Computed values

At the DFT (LDA) level, ZrNbN2 [I41/amd] (+1% biaxial strain in the (001) plane) shows a cell volume per atom of 11 A^3/atom. According to PET-MAD-S 1.6 (machine-learned potential), La$_{4}$N$_{3}$F$_{3}$ [P2/m, monoclinic] has a formation energy from the elements of -2.7 eV per atom. Measurements on Ni (Fm-3m) find a volume of 10.94 Å³/atom (293 K, diffraction). At the DFT (LDA) level, Ni [Im-3m] shows a cell volume per atom of 10 A^3/atom. According to DFT (r2SCAN), Ti$_{2}$TaBa$_{3}$O$_{9}$ [P4/mmm, tetragonal] (biaxial ε$_{∥}$ = +2%, (001) plane) has a unit-cell parameter a of 4.115 Å, a lattice parameter c of 11.99 Å, a theoretical density of 6.808 g/cm^3, a mean nearest-neighbour distance of 2.167 Å, a shortest Ta nearest-neighbour distance of 1.975 Å and a d$_{max}$ from Ta to its first coordination shell of 2.057 Å. According to PBE0, LuCaNH$_{2}$ [P$\bar{6}$m2, hexagonal] (remark: doubtful: the step to a band edge, which was taken from another method's bands, may not hold here) has a calculated band-gap energy of 1.6 eV. According to PET-OMat-S (machine-learned potential), ordered Ge$_{1.5}$Sn$_{1.5}$N$_{4}$ [P$\bar{6}$, hexagonal] (remark: without LO-TO splitting) has a top zone-centre optical mode of 812 1/cm. According to PET-OMAD-S (machine-learned potential), magnesium tin nitride (MgSnN$_{2}$) [R3m, rhombohedral] has a cell volume per atom of 14 A^3/atom. At the DFT (PBE) level, a free-standing 2D crystal of Re$_{2}$Mo$_{2}$WS$_{10}$ (under an in-plane biaxial strain of +1.2%) shows a CBM depth below vacuum of 4.4 eV. According to DFT (LDA), manganese metagermanate (MnGeO$_{3}$) [R3c, rhombohedral] (biaxial ε$_{∥}$ = -3.6%, (0001) plane) has a calculated band-gap energy of 0.0 eV. In experiments on unstrained SiO2 (P41212), the volume is 14.40 Å³/atom (338 K, diffraction). According to non-SCC DFTB (tight binding), alpha-cristobalite silicon dioxide (uniaxial strain ε = -0.5% along [001]) has a cell volume per atom of 13 A^3/atom. At the DFT (PBE) level, Sn$_{8}$AuPd [C222, orthorhombic] (biaxial ε$_{∥}$ = -2%, (001) plane) shows a d$_{max}$ from Sn to its first coordination shell of 3.072 Å and an ε$_{zz}$ (z normal to the (001) plane) of 1.575 %. In experiments on ZrGeO4 (I41/a), the highest zone-centre phonon is 802 cm⁻¹ (powder, Raman spectroscopy). According to MACE-MPA-0+D3(BJ) (machine-learned potential), zirconium germanate (ZrGeO$_{4}$) [Pmn2$_{1}$, orthorhombic] (remark: without LO-TO splitting) has a top zone-centre optical mode of 751 1/cm. Experimentally, CdSe0.8Te0.2 (alloy, P63mc) has a band gap of 1.56 eV (film, optical absorption). According to hybrid DFT (HSE06), ordered CdSe$_{0.8}$Te$_{0.2}$ [I$\bar{4}$m2, tetragonal] (cell parameters taken from Hg$_{5}$Se$_{4}$Te) has a calculated smallest valence-to-conduction band gap at the same k-point of 1.255 eV. At the DFT (PBE) level, CuRh [Pmma, orthorhombic] shows a density of electronic states g(E) within roughly 0.2 eV on either side of the Fermi level of 1.247 states/eV per atom, a mean Fermi velocity ⟨v$_{F}$⟩ of 2.636 10⁵ m/s, a spin polarisation near the Fermi level of -13.98 % and a largest local magnetic moment (spin contribution) of 0.664 μ_B. According to r2SCAN+rVV10, epsilon-iron (biaxial ε$_{∥}$ = +1.5%, (0001) plane) has a density of electronic states g(E) within roughly 0.2 eV on either side of the Fermi level of 1.186 states/eV per atom, a mean Fermi velocity ⟨v$_{F}$⟩ of 3.728 10⁵ m/s, an E$_{strained}$ − E$_{unstrained}$ of 8.951 meV atom⁻¹ and an average in-plane stress (tensile positive) of 9.755 GPa. At the DFT (PBEsol) level, W$_{3}$Ta$_{2}$ [Fmmm, orthorhombic] (biaxial ε$_{∥}$ = +2.4%, (010) plane) shows a d$_{max}$ from Ta to its first coordination shell of 2.844 Å and an ε$_{zz}$ (z normal to the (010) plane) of -2.522 %. At the revPBE level, CdHgZnTe3 [Imm2] shows a formation energy from the elements of -0.4 eV per atom. At the DFT (PBE) level, AgW$_{3}$Ta [Cm, monoclinic] (uniaxial strain ε = +2% along [001]) (remark: doubtful: the average over energy may be far from the value at the Fermi level itself, and can even change the other way) shows a density of electronic states g(E) within roughly 0.2 eV on either side of the Fermi level of 0.655 states/eV per atom. According to DFT (PBEsol), Ga6InAlN8 [P-42m, no. 111] has a cell volume per atom of 12 A^3/atom. At the PW91 level, Ge2TaZr [Immm, orthorhombic] shows a density of electronic states g(E) within roughly 0.4 eV on either side of the Fermi level of 0.463 states/eV per atom. At the DFT (PBEsol) level, PdPtCo$_{2}$ [Pmmm, orthorhombic] shows a cell volume per atom of 13 A^3/atom. According to MACE-MPA-0 (machine-learned potential), ordered Cd$_{0.2}$Hg$_{0.8}$S [R3m, rhombohedral] has an incompressibility of 49 GPa. According to DFT (LDA), γ-CuI [F-43m] has a ΔE (vs. P$\bar{3}$m1 phase) of 43.11 meV atom⁻¹. According to PET-OMat-S (machine-learned potential), Hg$_{3}$SeTe$_{2}$ [Imm2, orthorhombic] has a formation energy from the elements of -0.2 eV per atom.